compound; symmetry; case; theory; average volume per atom [Å³ per atom]; measured
TaVO5; Pmn21; -; MACE-MPA-0 (machine-learned potential); 13; TaVO5 (Pnma): volume 16.19 Å³/atom (diffraction)
Zn2STe; R3m, #160; -; PET-OMat-S (machine-learned potential); 25; -
Cr2NCl; P3m1, #156; -; PET-OMat-S (machine-learned potential); 14; -
NiPt; R-3m; -; DFT-PBE; 14; -
Mg2ZnGe; Cmcm, #63; -; DFT-PBE; 19; -
Lu12FeNi2Ga2; I4/mmm; -; DFT-PBE; 24; -
Co2Ag2In3Al3; Pm; -4.5% biaxial strain in the (001) plane; DFT-PBEsol; 17; -
KLaHf2O6; Fm-3m, #225; -; DFT-PBEsol; 14; -
Mn2P; P-62m, #189; -; RPBE; 12; volume 12.26 Å³/atom (diffraction)
NbWCo4; F-43m, #216; ε_[001] = +1.5%, uniaxial; DFT-PBEsol; 12; -
Sn6O; P-31m, #162; at 2 GPa; SevenNet-0 (machine-learned potential); 23; -
Ag2O3; Pn-3m; -; PET-OMat-S (machine-learned potential); 13; Ag2O3 (Fdd2): volume 12.36 Å³/atom (diffraction)